Simulation summary

* rutile germanium oxide, at 2.5 GPa: GW (G0W0@LDA) theoretical smallest direct gap 3.828 eV; vs lab value: GeO2 (rutile, P42/mnm) at ambient pressure: band gap 4.6 eV
* 2H-tin(IV) sulfide, -1.2% biaxial strain in the (0001) plane: SevenNet-0+D3(BJ) (machine-learned potential) volume 22.3 Å³/atom
* HfWNbC$_3$ (P-3m1), at 15 GPa: r²SCAN volume 10.8 Å³/atom
* Ta$_2$AsP (Imm2), -3% biaxial strain in the (001) plane: PBE+SOC theoretical band gap 0.00 eV
* TiZrS$_3$O (Amm2): SevenNet-l3i5 (machine-learned potential) volume 19.1 Å³/atom
* NbTaMo$_2$ (Fm-3m): PBEsol (remark: without LO-TO splitting) highest zone-center phonon frequency 250 cm-1
* CZTSe (Aem2): LDA formation energy -0.31 eV/atom; vs lab value: Cu2ZnSnSe4 (I-4): formation enthalpy -392 kJ/mol (calorimetry of direct synthesis from the elements)
* Rb$_4$SnS$_4$ (P-43m), on the lattice of Cs4SnS4: PBE mean distance to the nearest neighbour 2.880 Å, mean distance from the Rb site to its 7 nearest neighbours 3.617 Å
* MgZnO2 (Pmn21): WC shear modulus (Hill average) 27.59 GPa, Young's modulus (Hill average) 76.36 GPa
* PbHf3Se8 (Cmmm), +1.5% uniaxial strain along [010], other dimensions held: PBEsol energy relative to the unstrained cell 2.221 meV/atom, uniaxial stress, positive in tension 1.755 GPa
* BiSbSe$_3$ (R3m): PBE+D4 shear modulus (Hill average) 26.82 GPa, Young's modulus (Hill average) 66.49 GPa, elastic constant C11 93.72 GPa, elastic constant C12 25.17 GPa, elastic constant C13 27.26 GPa, elastic constant C33 50.84 GPa
* SnReS$_2$Se$_2$, 2D sheet: PBEsol density of states within about 0.2 eV of the Fermi level 0.229 states/eV per atom
* CdGePAs (R3m): PBE density of states within about 0.2 eV of the Fermi level 0.346 states/eV per atom
* GeS (F-43m): rev-vdW-DF2 density 3.128 g/cm³, mean distance to the nearest neighbour 2.623 Å, lattice constant a 6.058 Å, shortest distance from Ge to another atom 2.623 Å; vs lab value: GeS (amorphous): density 3.31 g/cm³ (freshly precipitated powder)
* AuBS$_2$ (Pmc2$_1$): rev-vdW-DF2 density of states within about 0.4 eV of the Fermi level 0.172 states/eV per atom
* CaHfCu$_7$Hg$_3$ (Pm): PBE density of states within about 0.4 eV of the Fermi level 0.474 states/eV per atom
* La$_{12}$Co$_6$In (Im-3): PBE net magnetic moment 0.00 μB/atom
* Y2ScInN4 (R3m): PET-MAD-S 1.6+D3(BJ) (machine-learned potential) shear modulus (Hill average) 108.8 GPa, Young's modulus (Hill average) 269.1 GPa, elastic constant C11 331.4 GPa, elastic constant C12 97.00 GPa, elastic constant C13 83.46 GPa, elastic constant C33 341.2 GPa
* SbIn$_2$P$_3$ (P-6m2): PET-OMAD-S (machine-learned potential) formation energy 0.11 eV/atom
* SiO2 (C2221), -2% biaxial strain in the (001) plane: PBE theoretical smallest direct gap 5.671 eV; vs lab value: unstrained SiO2 (P42/mnm): optical gap 8.75 eV (single crystal, 290 K, optical absorption threshold)
* ScGaN$_2$ (R-3m), +1% biaxial strain in the (0001) plane: PBEsol (remark: without LO-TO splitting) highest zone-center phonon frequency 626 cm-1
* WMoCo$_6$ (P-6m2): r²SCAN (remark: doubtful: it includes the strain energy of another functional's geometry) formation energy 0.10 eV/atom
* Sr$_3$ZnFe$_2$O$_6$ (P4/mmm): PBE formation energy -1.93 eV/atom
* Sn$_3$SiO$_8$ (P2): PBEsol shear modulus (Hill average) 95.48 GPa, Young's modulus (Hill average) 248.4 GPa, Poisson's ratio (Hill average) 0.301, longitudinal speed of sound in a polycrystal 7.155 km/s, transverse speed of sound in a polycrystal 3.818 km/s